Formula	Symmetry	System	Functional	Remark	Result	measured
WSi2	-	(4 3 -1) free surface, C11b-type, unreconstructed (110)-vicinal step, edge termination ranked 3rd in PBEsol energy at mid-range chemical potentials (halfway between the pure-element limits), lowest-coordinated site W with CN = 5, −1 Si per step period vs. crystal plus terraces	LDA on rescaled PBEsol geometries	not checked against measurements	surface energy γ (chemical potentials midway between the pure elements' limits) 3.08 J/m^2	-
slab model of the orthorhombic Pca21 ZrO2 (010) surface (free-standing, 2 cation layers)	-	bulk P along [001], 2 surface oxygen per face per 27 Å² cell replaced, each by 2 fluorine atoms	r2SCAN+rVV10	not checked against measurements; it may have no barrier to the lower form; only metastable	surface energy γ (mean of both faces, relative to the crystal and free HF and H2O at 0 K) -0.92 J/m^2; excess energy over the bulk monoclinic (P21/c) polymorph and free HF and H2O molecules at 0 K -732.8 meV per cation; E_rel with respect to the lowest minimum located for this film 433 meV per cation	-
slab model of the orthorhombic Pca21 Hf0.5Zr0.5O2 (010) surface (free-standing, 6 cation layers)	-	polar axis along c, alternating Hf and Zr planes, 2 H2O adsorbed per 27 Å² surface cell on each side	r2SCAN+rVV10	this method missed its lab check	surface energy γ (mean of both faces, relative to the crystal and free H2O at 0 K) -0.13 J/m^2	-
cubic Ir	Fm-3m, No. 225	(5 3 -1) free surface, miscut from (110), without reconstruction	LDA on rescaled PBEsol geometries	not checked against measurements	surface energy γ 3.61 J/m^2	-
free-standing rutile (P42/mnm) SnO2(110) slab with 4 cation layers	-	2×1 supercell, 2 HF adsorbed on each surface per 43 Å² cell	PBEsol on r2SCAN+rVV10 geometries	not checked against measurements	surface energy γ (mean of both faces, relative to the crystal and free HF at 0 K) -0.26 J/m^2; formation energy from bulk rutile (P42/mnm) and free HF molecules at 0 K -86.7 meV per cation; total-energy change on adsorption per HF added to the pristine slab (negative if stabilizing) -1.871 eV	-
cubic Rh	Fm-3m, No. 225	(110) face, unreconstructed surface	LDA on rescaled PBEsol geometries	not checked against measurements	surface energy γ 3.09 J/m^2	-
a free-standing (0001) film of 4 cation layers cut from hexagonal (P-3m1) La2O3	-	indexed on a 3.9 × 3.9 × 6.1 Å cell, 2×2 cell, with 1 H2O taken up on each face per 53 Å² cell	PBEsol on r2SCAN+rVV10 geometries	the same calculation in r2SCAN+rVV10 missed its lab check; it may have no barrier to the lower form; only metastable	surface energy γ (mean of both faces, relative to the crystal and free H2O at 0 K) 0.54 J/m^2; total-energy change on adsorption per H2O added to the pristine slab (negative if stabilizing) -0.863 eV	-
free-standing fluorite (Fm-3m) CeO2(110) slab with 8 cation layers	-	HCl adsorbed on both faces, 2 per 42 Å² on each	PBEsol on r2SCAN+rVV10 geometries	not checked against measurements	surface energy γ (mean of both faces, relative to the crystal and free HCl at 0 K) -0.01 J/m^2; relative energy with respect to bulk fluorite (Fm-3m) and gas-phase HCl at 0 K -5.0 meV per cation; total-energy change on adsorption per HCl added to the pristine slab (negative if stabilizing) -1.520 eV	-
freestanding (010)-oriented film of θ-phase Al2O3 (C2/m, 10 cation layers thick)	-	indexed in a 11.8 × 2.9 × 5.6 Å basis, double-sided H2O adsorption, 6 per side per 64 Å² cell	LDA on r2SCAN+rVV10 geometries	the same calculation in r2SCAN+rVV10 missed its lab check	surface energy γ (mean of both faces, relative to the crystal and free H2O at 0 K) -0.80 J/m^2; total-energy change on adsorption per H2O added to the pristine slab (negative if stabilizing) -1.870 eV	-
cubic Pt	Fm-3m, No. 225	(221) face, miscut from (111), without reconstruction	LDA on rescaled PBEsol geometries	not checked against measurements	surface energy γ 2.19 J/m^2	Pt (Fm-3m): mean surface energy = 2.49 J/m² (by extrapolating the liquid's surface tension to 0 K)
free-standing GaN(110) film, zinc blende (F-43m), 10 cation layers	-	orientation referred to a 4.5 Å × 4.5 Å × 4.5 Å cell, 2×2 periodic cell, after adsorption of 6 H2O per 57 Å² on each face	r2SCAN on r2SCAN+rVV10 geometries	the same calculation in r2SCAN+rVV10 missed its lab check	surface energy γ (mean of both faces, relative to the crystal and free H2O at 0 K) -1.09 J/m^2; total-energy change on adsorption per H2O added to the pristine slab (negative if stabilizing) -1.862 eV	-
cubic Co	Fm-3m, No. 225	(553) face, miscut from (111), without reconstruction	r2SCAN+rVV10 on rescaled PBEsol geometries	not checked against measurements	surface energy γ 2.93 J/m^2	Co (Fm-3m): mean surface energy = 1.95 J/m² (solid at melting point)
freestanding (112)-oriented tetragonal HfO2 (P42/nmc) thin film with a thickness of 7 cation layers	-	3.6 x 3.6 x 5.2 Å reference cell for hkl, uncovered surfaces	one-shot HSE06 on r2SCAN+rVV10 orbitals and geometries	not checked against measurements	surface energy γ (mean of both faces) 1.52 J/m^2	-